C6H6Br3N (P21/m): theory against experiment

Volume. Calculations give 13.88 Å³/atom with r2SCAN+D4, 13.8 Å³/atom with rev-vdW-DF2, 13.65 Å³/atom with r2SCAN+rVV10, 14.56 Å³/atom with MACE-MPA-0+D3(BJ) (machine-learned potential) and 13.71 Å³/atom with r2SCAN+D3(BJ). In the lab it is 14.00 Å³/atom (133 K, diffraction).